First-principles data

Compound & Symmetry & System & measured & Method & Result \\
\hline
monoclinic ordered GaP$_{0.25}$As$_{0.75}$ & Pc & - & - & DFT (PBEsol) & lattice constant a 6.861 Å; lattice constant b 7.925 Å; lattice constant c 6.860 Å; density 5.047 g/cm³; mean distance to the nearest neighbour 2.401 Å; β of the conventional cell 109.4 ° \\
orthorhombic LaPt$_2$GeSi & Pmm2 & (100) plane strained biaxially by +1.5% & - & DFT (PBEsol) & lattice constant a 4.261 Å; lattice constant b 4.389 Å; lattice constant c 10.06 Å; density 11.12 g/cm³; mean distance to the nearest neighbour 2.630 Å; shortest distance from Si to its first shell of neighbours 2.453 Å \\
rhombohedral BiAlO3 & R3c & -1.5% biaxial strain in the (0001) plane & unstrained BiAlO3 (perovskite, R3c): density 8.201 g/cm³ (from unit-cell volume); unstrained BiAlO3 (trigonal, R3c): a = 5.375, c = 13.393 Å & r2SCAN meta-GGA & lattice constant a 5.289 Å; lattice constant c 13.40 Å; density 8.716 g/cm³; mean distance to the nearest neighbour 1.951 Å; shortest distance from Bi to its first shell of neighbours 2.313 Å; longest distance from Bi to its first shell of neighbours 2.495 Å \\
NbWSe2Te2 & P3m1 & -1.5% biaxial strain in the (0001) plane & - & rev-vdW-DF2 & lattice constant a 3.431 Å; lattice constant c 13.61 Å; density 8.254 g/cm³; mean distance to the nearest neighbour 2.634 Å; shortest distance from W to its first shell of neighbours 2.560 Å; longest distance from W to its first shell of neighbours 2.732 Å \\
orthorhombic InNi$_3$F$_7$ & Imma & - & - & PBE+U & lattice constant a 6.920 Å; lattice constant b 11.13 Å; lattice constant c 7.471 Å \\
orthorhombic Tl-2201 & Cmce & (001) plane strained biaxially by -2.4% & Tl2Ba2CuO6 (Cmce): a = 5.465, b = 23.246, c = 5.497 Å (diffraction, on the paper's own axes); unstrained Tl2Ba2CuO6 (I4/mmm): density 8.06 g/cm³ & DFT (PBE) & lattice constant a 5.381 Å; lattice constant b 23.27 Å; lattice constant c 5.690 Å; density 7.857 g/cm³; mean distance to the nearest neighbour 2.146 Å; shortest distance from Tl to its first shell of neighbours 2.028 Å \\
hexagonal aluminum nitride & P6$_3$/mmc & - & AlN (2H, P63mc): density 3.26 g/cm³ & DFT (PBEsol) & lattice constant a 2.838 Å; lattice constant c 4.860 Å; density 4.015 g/cm³; mean distance to the nearest neighbour 2.040 Å; shortest distance from N to its first shell of neighbours 2.040 Å; longest distance from N to its first shell of neighbours 2.040 Å \\
rhombohedral Ru$_2$CoIrSi$_8$ & R3m & - & - & DFT (PBEsol) & lattice constant a 3.800 Å; lattice constant c 41.16 Å; density 6.562 g/cm³; mean distance to the nearest neighbour 2.374 Å \\
PdPb4 & Ccce & - & - & DFT (PBEsol) & lattice constant a 6.710 Å; lattice constant b 12.20 Å; lattice constant c 6.568 Å; density 11.56 g/cm³; mean distance to the nearest neighbour 2.863 Å; shortest distance from Pd to its first shell of neighbours 2.863 Å \\
baddeleyite (zirconia) & - & +1.2% [100] uniaxial strain & ZrO2 (P21/c): a = 5.147, b = 5.205, c = 5.319 Å (powder XRD, on the paper's own axes); unstrained ZrO2 (α, P21/c): density 5.68 g/cm³ & DFT (PBEsol) & lattice constant a 5.193 Å; lattice constant b 5.190 Å; lattice constant c 5.298 Å; density 5.822 g/cm³; mean distance to the nearest neighbour 2.087 Å; shortest distance from Zr to its first shell of neighbours 2.054 Å \\
rhombohedral Li$_8$GeO$_6$ & R$\bar{3}$ & (0001) plane strained biaxially by +1.6% & - & DFT (PBEsol) & lattice constant a 5.416 Å; lattice constant c 14.55 Å; density 3.021 g/cm³; mean distance to the nearest neighbour 1.935 Å; shortest distance from Ge to its first shell of neighbours 1.965 Å; longest distance from Ge to its first shell of neighbours 1.965 Å \\
MnP-type PdGe & Pnma & - & a = 5.8, b = 3.5 Å (powder, X-ray diffraction, on the paper's own axes) & DFT (PBEsol) & lattice constant a 5.708 Å; lattice constant b 3.579 Å; lattice constant c 6.199 Å; density 9.389 g/cm³; mean distance to the nearest neighbour 2.484 Å; shortest distance from Pd to its first shell of neighbours 2.484 Å \\
tetragonal ordered Sn$_{0.5}$Ge$_{0.5}$Te & P4/mmm & (001) plane strained biaxially by +1% & - & r2SCAN meta-GGA & lattice constant a 4.415 Å; lattice constant c 6.179 Å; density 6.155 g/cm³; mean distance to the nearest neighbour 3.090 Å; shortest distance from Te to its first shell of neighbours 3.090 Å; longest distance from Te to its first shell of neighbours 3.122 Å \\
trigonal Sr$_2$CaO$_3$ & P$\bar{3}$m1 & - & - & DFT (PBE) & lattice constant a 3.595 Å; lattice constant c 8.819 Å; density 4.431 g/cm³; mean distance to the nearest neighbour 2.529 Å; shortest distance from Ca to its first shell of neighbours 2.483 Å; longest distance from Ca to its first shell of neighbours 2.483 Å \\
orthorhombic ordered W$_{0.75}$Mo$_{0.25}$Se$_{1.5}$Te$_{0.5}$ & Pmm2 & -1% [001] uniaxial strain & - & PBE+D3(BJ) & lattice constant a 3.342 Å; lattice constant b 13.11 Å; lattice constant c 5.711 Å; density 9.132 g/cm³; mean distance to the nearest neighbour 2.561 Å; shortest distance from W to its first shell of neighbours 2.525 Å \\
WTi3Si4 & Pmm2 & +0.5% biaxial strain in the (010) plane & - & DFT (PBEsol) & lattice constant a 2.987 Å; lattice constant b 8.094 Å; lattice constant c 4.838 Å; density 6.244 g/cm³; mean distance to the nearest neighbour 2.609 Å; shortest distance from Si to its first shell of neighbours 2.591 Å \\